Calculated properties

Compound, Space group, Case, lab value, Theory, Remark, Mean atomic volume [Å^3/atom]
Sn4CoFe4, I4/m, -, -, DFT-PBEsol, -, 17.0
PtNiW2, Pmmm, -, -, DFT-r2SCAN, -, 14.3
Zn4Cd4Se7Te, Pmm2, -, -, Stillinger-Weber (force field), -, 25.8
GaInCu2S4, I-42m, -, -, DFT-PBEsol, -, 19.5
PdRuHf2P2, Cm, -, -, DFT-PBEsol, -, 17.3
In2GaBNP3, P1, -1% biaxial strain in the (010) plane, -, DFT-HSE06, -, 17.2
SnCo6Hf, P4/mmm, -, -, DFT-r2SCAN, doubtful, 13.1
ZnHgMg2Se3S, Cm, at 3 GPa, -, DFT-r2SCAN, -, 23.9
Be3ZnTe3S, Imm2, Cm order with 42% unlike pairs, -, DFT-r2SCAN, -, 21.9
YSb2O4Cl, P4/mmm, -, -, DFT-r2SCAN, -, 15.6
gamma-GaSe, R3m, at 1.5 GPa, GaSe (P63/mmc) at ambient pressure: volume 24.24 Å³/atom (diffraction), r²SCAN+rVV10, -, 23.5
Fe2O, P-3m1, -, -, DFT-PBEsol, -, 10.2